[HSE06] NiWAs₂ (#194), lattice fixed to that of NiWP₂: C33 = 467.2 GPa, C44 = 228.4 GPa, Poisson's ratio νH in the Hill approximation = 0.318, longitudinal sound velocity vl (polycrystalline) = 6.342 km/s, polycrystalline shear wave velocity = 3.279 km/s, Debye characteristic temperature from elastic data = 461.9 K
[r2SCAN] CaMgAuSi₂ (#119), lattice fixed to that of SrMgAuSi₂: N(E) within ~0.2 eV of EF = 0.211 states/eV per atom, isotropic shear modulus μ (Hill approximation) = 41.15 GPa, VRH Young's modulus = 101.0 GPa, C11 = 115.7 GPa, C12 = 21.84 GPa, C13 = 36.07 GPa
[HISS] Pt3Ni2Al (Cmmm): N(E) within ~0.4 eV of EF = 0.281 states/eV per atom, spin polarisation in the vicinity of the Fermi level = -17.49 %, largest on-site spin moment = 0.997 μB
[PBEsol] CuBS2 (I-42d), +3.38% shear strain between [110] and [001]: strain-induced change in total energy = 4.201 meV/atom, shear stress component = 2.896 GPa
[PBEsol] Fe₂Co₃In (#12): mean bond length between the In site and its 14 nearest neighbours = 2.702 angstrom
[optB88-vdW] WNi₇ (#225): N(E) within ~0.2 eV of EF = 1.136 states/eV per atom, largest on-site spin moment = 0.000 μB
[LDA] Hg4P6N12S (I-43m) (remark: doubtful: it includes the strain energy of another functional's geometry): ΔEf = -0.60 eV per atom
[r²SCAN+D3(BJ)] stibnite antimony trisulfide (#62), (100) in-plane biaxial strain of -0.75%: unit-cell edge length a = 11.51 angstrom, unit-cell parameter b = 3.807 angstrom, lattice parameter c = 11.07 angstrom, D_calc = 4.652 g/cm^3, mean nearest-neighbor separation = 2.509 angstrom, min. S–1NN distance = 2.471 angstrom [measured: Sb2S3 (Pnma): a = 11.334 Å (powder XRD, on the paper's own axes); unstrained Sb2S3 (black, Pnma): density = 4.64 g/cm³ (298 K)]
[LDA] Rb₂NbBr₂I₄ (#12): N(E) within ~0.2 eV of EF = 1.079 states/eV per atom
[vdW-DF-cx] Y₃Li₄Ge₄ (#71): N(E) within ~0.4 eV of EF = 0.255 states/eV per atom
[SCAN+rVV10] Ti₄CoCu (#123), (110) in-plane biaxial strain of -0.5%: net spin moment = 0.13 μ_B/atom
[r²SCAN+SOC] Ag₂CuNTe₄ (#113): atomic volume = 25.7 Å3/atom